DFT-r2SCAN predicts that Na2MgSiO4 (Pc) has a density of 2.68 g/cm³ and a cohesive energy of 5.16 eV/atom. DFT-r2SCAN gives Ba4Cu2HgZnO8 (I4/mmm) a formation energy of -1.82 eV/atom. the Hubbard-I limit (on PBEsol, with multiplets scaled to measurement) gives Yb₃O₄Br (Cmcm) a charge-transfer energy from the filled bands to the 4f shell of 4.2 eV and a valence of the lanthanide in the Hubbard-I limit of 3. DFT-r2SCAN predicts that NaPH2 (Fddd) has a bulk modulus of 5 GPa.